Ni8Ge2B3 (Pmmn): theory against experiment

Volume: calculated: r2SCAN 9.84 Å³/atom; r2SCAN+rVV10 9.76 Å³/atom | experiment: 10.26 Å³/atom (diffraction)